1. BaBi2Pd2 in P4/mmm, tetragonal: DFT-r2SCAN (remark: without LO-TO splitting) top zone-centre optical mode 161 cm⁻¹
2. β-gallium monoselenide in P63/mmc, hexagonal: revPBE calculated Eg 0.96 eV [expt.: band gap 2.0 eV]
3. Al2NP in P3m1, trigonal: PET-MAD-S 1.6+D3(BJ) (machine-learned potential) lowest q = 0 optical phonon frequency ν_opt (minus sign if imaginary) 91.02 cm⁻¹
4. YSc2In2N5 in R3m, +3% biaxial strain in the (0001) plane, other dimensions held: DFT-PBE hole effective mass mh* harmonically averaged over directions 0.594 m₀, E_strain 28.70 meV atom⁻¹, average in-plane stress (σxx + σyy)/2 (tensile > 0) 11.46 GPa
5. GaIn2Te3 in P-3m1, trigonal: DFT-PBE calculated Eg 0.00 eV
6. SnCdSe2, sheet: DFT-PBE hole effective mass mh* harmonically averaged over directions 0.692 m₀
7. GeSi11 in P-4m2, tetragonal, +1.2% biaxial strain in the (001) plane: DFT-PBE length of lattice vector a 3.929 Å, lattice constant c 16.31 Å, volumetric mass density 2.516 g cm⁻³, mean nearest-neighbor separation 2.385 Å, shortest Si–neighbor distance in the first coordination shell 2.380 Å, longest Si bond length in the first coordination shell 2.418 Å
8. NbO5Ta in Pmm2, orthorhombic, -2% uniaxial strain along [001]: HSE06@PBE calculated Eg 3.73 eV
9. GeO8Si2Sn in Pm, monoclinic, +2% biaxial strain in the (001) plane: DFT-PBEsol calculated Eg 2.04 eV
10. TiNbGe2Si2 in C2, -1% uniaxial strain along [100]: DFT-PBE D(E) averaged from about 0.2 eV below to about 0.2 eV above EF 0.275 states/eV per atom
11. Sn2Si4C3Ge3 in P3m1, +3.6% biaxial strain in the (0001) plane: DFT (LDA) calculated Eg 0.00 eV
12. SiS2 (silicon(IV) sulfide) in P63/mmc, hexagonal: DFT (LDA) D(E) averaged from about 0.2 eV below to about 0.2 eV above EF 0.166 states/eV per atom
13. Ba2O6TiZr in Fm-3m, cubic: DFT-PBEsol mean atomic volume 13.5 A^3/atom
14. In8TeS3Se4 in P3m1, -2% uniaxial strain along [1-100]: SevenNet-0+D3(BJ) (machine-learned potential) mean atomic volume 28.7 A^3/atom
15. B1 zinc monoxide, +1% biaxial strain in the (111) plane: DFT-PBE static εr 33.5 [expt.: unstrained ZnO (wurtzite, P63mc): static permittivity 8.5 (298 K)]
16. TiW6 in Fmmm, orthorhombic, +2.4% biaxial strain in the (001) plane: DFT-PBEsol mean atomic volume 16.1 A^3/atom